Simulation summary

formula, space group, case, functional, remark, result, expt.
rock-salt HgSe, "Fm-3m, cubic", -, SevenNet-0 (machine-learned potential), -, volume per atom 24.7 Å³/atom, HgSe (F-43m): volume = 27.98 Å³/atom (diffraction)
HfAuCuIn, F-43m, -, PET-OMAD-S (machine-learned potential), -, isotropic aggregate VP 3.591 km s⁻¹; polycrystalline transverse sound velocity 1.453 km s⁻¹; θD from elastic constants 189.2 K, -
BaSrBi10, "C2/m, monoclinic", -, PBEsol, -, average DOS within approximately ±0.4 eV of the Fermi level 0.521 states/eV per atom, -
InSb3SeTe5, "R3m, rhombohedral", -, vdW-DF2, -, formation energy -0.17 eV per atom, -
HfNbSi2C4, "P3m1, trigonal", -, r2SCAN+rVV10, -, average DOS within approximately ±0.2 eV of the Fermi level 0.361 states/eV per atom, -
Ru2Pt3Ag, "P4/mmm, tetragonal", using the Ru2Ni3Ag cell parameters, HSE06, without LO-TO splitting, ω_max(Γ) 308 cm^-1, -
Na2SrSnI6, "R3, rhombohedral", -, PET-OMat-S (machine-learned potential), -, volume per atom 42.8 Å³/atom, -
Mg3Hg2Se5, R3m, -, LDA, -, volume per atom 26.5 Å³/atom, -